Calculations on Mn₃WP₂As₂ (space group #6) (+2.4% biaxial strain in the (001) plane) with DFT-LDA yield a net spin moment of 0.67 Bohr magnetons per atom.

Calculations on Na2AgI3 (space group P-3m1) (-0.8% biaxial strain in the (0001) plane) with DFT (PBEsol) yield a strain along the (0001) plane normal of 0.854 %.

Calculations on IrCuAl₂ (space group #123) (at 2 GPa) with PET-MAD-S 1.6 (machine-learned potential) yield a cell volume per atom of 13.1 A^3/atom.

With PW91, we obtain for a free-standing 2D crystal of ScTeI (remark: doubtful) an ionisation energy of 5.94 eV.

With MACE-MPA-0 (machine-learned potential), we obtain for NaSrSn₂O₆ (space group #65) a K_0 of 105 GPa.

With PET-OMAD-S+D3(BJ) (machine-learned potential), we obtain for Ga₂PAs (space group #156) a cell volume per atom of 20.7 A^3/atom.

Calculations on C54 titanium disilicide (space group #70) (-1.5% uniaxial strain along [100]) with DFT (PBEsol) yield a computed energy gap of 0.00 eV. Experiment gives unstrained TiSi2 (face-centred orthorhombic, Fddd) a band gap of 0 eV (a metal, no gap).

Calculations on NbSiC2 (space group P63mc) (at 16 GPa) with DFT (r2SCAN) yield a cell volume per atom of 11.5 A^3/atom.

With DFT (PBE), we obtain for Hf₂TaC₃ (space group #139) a ρλ perpendicular to the c-axis of 13.60 10⁻¹⁶ Ω m², a c-axis resistivity scaling figure of merit (ρ_0λ) of 12.48 10⁻¹⁶ Ω m², a Poisson's ratio (Voigt–Reuss–Hill average) of 0.195, a longitudinal sound speed in the polycrystalline material of 6.415 km s⁻¹, a speed of sound (shear waves, polycrystal) of 3.950 km s⁻¹ and an elastic Debye temperature θ_D of 566.1 K.

With DFT (PBEsol), we obtain for Cr₂CGe MAX phase a cell volume per atom of 10.8 A^3/atom.

Calculations on wurtzite magnesium oxide (-3% biaxial strain in the (11-20) plane) with SCAN yield a cell volume per atom of 11.3 A^3/atom. In experiments on unstrained MgO (Fm-3m), the volume is 9.34 Å³/atom (diffraction).

Calculations on Ti₂CrS₂Se₄ (space group #156) with hybrid DFT (HSE06) yield a computed energy gap of 0.00 eV.

With DFT (PBEsol), we obtain for A15 Cr₃Ga (on the lattice of V3Ga) a near-Fermi-level density of states (DOS, window half-width ≈ 0.2 eV) of 0.790 states/eV per atom and a maximum local spin moment of 0.000 μB.

With PET-OMAD-S (machine-learned potential), we obtain for GaInPSb (space group #25) (+2% biaxial strain in the (001) plane) a cell volume per atom of 27.2 A^3/atom.

With DFT (r2SCAN), we obtain for silver cobalt oxide (space group #166) (on the lattice of NaCoO2) a K_0 of 304 GPa.

Calculations on TiSn₂PtSe₈ (space group #12) with DFT (r2SCAN) yield a cell volume per atom of 25.4 A^3/atom.